DFT results

the filling of voids (a learned potential's choice of filling) predicts that MoP2O7 [No. 4] (element: Li) has an inserted Li per f.u. of 1.
r²SCAN gives Ca2Cu7S8 [No. 166] (spin polarisation off) a computed electronic band gap of 0.00 eV.
HSE predicts that monoclinic PrNiO3 has a ρ of 7.36 g/cc.
r²SCAN predicts that LaPt2Si2 [No. 139] has a ρ of 10.60 g/cc, an E_coh per atom of 6.01 eV/atom and a total density of states (TDOS) at E_F of 0.556 per eV per atom.
r²SCAN gives Cu3Ru4O12 [No. 65] a computed minimum direct energy gap of 0.15 eV.
r²SCAN gives YCoH6 [No. 166] a V/N of 7.3 Å³/atom.
r²SCAN gives NaNb2O4 [No. 216] a magnetization M of 0.00 μB/atom.
r²SCAN predicts that Rb2SF6 [Pc] has a magnetization M of 0.00 μB/atom.
r²SCAN predicts that Be5(BF4)2F8 [C2] has a heat of formation of -3.31 eV/atom.
GGA-PBEsol gives A15 V3Sb [No. 223] a ρ of 7.89 g/cc and a total density of states (TDOS) at E_F of 0.47 per eV per atom.
HSE gives Ba9Dy4Ga2O18 [No. 69] a V/N of 17.4 Å³/atom.
the RPA on formation and cohesion (on PBE's orbitals) gives divanadium nitride [No. 58] a ΔE_f^RPA of -0.94 eV/atom and a RPA cohesive energy of 5.95 eV/atom. When V2N (P-31m) is measured, the formation enthalpy is -264.5 kJ/mol, or -0.9138 eV/atom (298 K).
r2SCAN+rVV10 gives CrThS3 [No. 62] a ρ of 6.16 g/cc, an energy above the lowest-energy combination of other phases of -8 meV/atom and an E_coh per atom of 5.63 eV/atom.
r²SCAN predicts that Pd2SI2 [No. 141] has a magnetization M of 0.00 μB/atom.
HSE gives Ba3SrHfSb2Se3 [No. 160] a computed minimum direct energy gap of 0.98 eV, a ρ of 5.73 g/cc and an energy above the lowest-energy combination of other phases of 27 meV/atom.
HSE predicts that CaCdO2 [Cmmm] has a computed minimum direct energy gap of 3.28 eV, a ρ of 5.73 g/cc and an energy above the lowest-energy combination of other phases of -1 meV/atom. As measured, Cd0.5Ca0.5O (alloy, Fm-3m) has an optical gap of 2.83 eV.
r2SCAN+U+rVV10 predicts that rubidium nickel tribromide [No. 194] has a computed minimum direct energy gap of 2.70 eV.
GGA-PBE predicts that NdNi2Si2 [No. 139] has a ρ of 6.66 g/cc and a total density of states (TDOS) at E_F of 0.66 per eV per atom.
GGA-PBE predicts that CuTe2I [No. 14] has a ρ of 5.24 g/cc, an energy above the lowest-energy combination of other phases of -21 meV/atom and an E_coh per atom of 2.54 eV/atom.
r2SCAN+U gives gallium iron oxide [No. 160] a max. atomic moment of 3.70 μB, a saturation magnetization of 0.00 T and an energy of the lowest non-ferromagnetic order relative to the ferromagnetic state of -297 meV per magnetic atom. As measured, FeGaO3 (Pc2_1n, Pna21) has an ordered moment of 3.9 μB (for Fe, Fe1 site). As measured, FeGaO3 (orthorhombic Pc2_1n, Pna21) has a saturation moment per atom of 0.09 μB (ceramic, 5 K, vibrating sample magnetometry).
r²SCAN predicts that TiTaC2 [No. 141] has a V/N of 10.7 Å³/atom.
r²SCAN gives SrZn2 [No. 191] a ρ of 4.84 g/cc, an E_coh per atom of 1.83 eV/atom and a total density of states (TDOS) at E_F of 0.70 per eV per atom.
r²SCAN gives Sr2CuO4 [No. 139] a ρ of 5.53 g/cc, an energy above the lowest-energy combination of other phases of 33 meV/atom, an E_coh per atom of 4.69 eV/atom and a total density of states (TDOS) at E_F of 0.20 per eV per atom.
GGA-PBE gives tetragonal SrCuO2 a heat of formation of -1.70 eV/atom.
r²SCAN gives WReBeC2 [No. 166] a B_0 of 355 GPa.
HSE predicts that KNaO [No. 129] has a computed electronic band gap of 3.84 eV.
r²SCAN gives CaSnTeO6 [No. 149] a ρ of 5.25 g/cc, an energy above the lowest-energy combination of other phases of -16 meV/atom and an E_coh per atom of 4.69 eV/atom.
r2SCAN+rVV10 gives Cs2LiCo(CN)6 [Fm-3m] a B_0 of 32 GPa.
rev-vdW-DF2 predicts that LaThTeBr5 [No. 6] has a V/N of 31.2 Å³/atom.
GGA-PBE gives Li2TlS2 [No. 139] a V/N of 19.8 Å³/atom.
r2SCAN+U gives ordered W0.5Mo0.5IBr2 [No. 51] a heat of formation of -0.62 eV/atom.
r²SCAN predicts that SrMn2GaGe [I4mm] has a heat of formation of -0.42 eV/atom.